Computed values

Crystal & Space group & measured & Theory & Result \\
\hline
C$_{36}$H$_{22}$F$_{10}$ & P-1 & - & HSE06 & computed direct gap E$_g$^dir 2.00 eV; computed SOC-corrected band gap 2.00 eV \\
VSbS$_4$ & C2/m & - & HSE06 & computed direct gap E$_g$^dir 1.21 eV; computed SOC-corrected band gap 1.21 eV \\
strontium calcium silver arsenide SrCaAg$_2$As$_2$ & P-3m1 & - & HSE06 & computed direct gap E$_g$^dir 0.34 eV; computed SOC-corrected band gap 0.28 eV; computed direct band gap with SOC 0.28 eV \\
Ba2Ca2OSe2F2 & I4/mmm & - & r²SCAN & computed direct gap E$_g$^dir 3.71 eV \\
CsRbMgSn & Amm2 & - & HSE06 & computed direct gap E$_g$^dir 0.59 eV; computed SOC-corrected band gap 0.49 eV; computed direct band gap with SOC 0.60 eV \\
lanthanum silver selenide LaAgSe$_2$ & R-3m & - & r2SCAN+rVV10 & computed direct gap E$_g$^dir 2.30 eV \\
rubidium strontium manganese fluoride Rb$_2$SrMnF$_6$ & Fm-3m & - & HSE06 & computed direct gap E$_g$^dir 4.86 eV \\
Cs3UF8 & P63mc & - & r2SCAN+U & computed direct gap E$_g$^dir 2.25 eV; computed SOC-corrected band gap 1.91 eV \\
cesium calcium manganese bromide CsCaMnBr$_5$ & C2/c & - & HSE06 & computed direct gap E$_g$^dir 5.30 eV \\
thallium cerium sulfide Tl$_4$CeS$_4$ & C2/m & - & HSE06 & computed direct gap E$_g$^dir 1.72 eV; computed SOC-corrected band gap 1.32 eV; computed direct band gap with SOC 1.54 eV \\
lithium nitrate & R-3c & - & HSE06 & computed direct gap E$_g$^dir 5.58 eV; computed SOC-corrected band gap 5.19 eV \\
manganese scandium indium bromide MnScInBr$_6$ & P312 & - & r2SCAN+U+rVV10 & computed direct gap E$_g$^dir 2.22 eV \\
potassium tin antimonide KSnSb & P6$_3$mc & optical gap = 0.54 eV (from a Tauc plot for an indirect gap, at an unstated temperature, by diffuse reflectance) & HSE06 & computed direct gap E$_g$^dir 0.78 eV; computed SOC-corrected band gap 0.64 eV; computed direct band gap with SOC 0.68 eV \\
Tl$_2$FeP$_2$O$_6$ & C2/m & - & HSE06 & computed direct gap E$_g$^dir 3.86 eV; computed SOC-corrected band gap 3.69 eV \\
Fr2AmTe3O12 & R-3m & - & r²SCAN & computed direct gap E$_g$^dir 1.25 eV; computed SOC-corrected band gap 0.68 eV \\
KCuP$_2$S$_5$ & P2$_1$/c & - & r²SCAN & computed direct gap E$_g$^dir 2.17 eV \\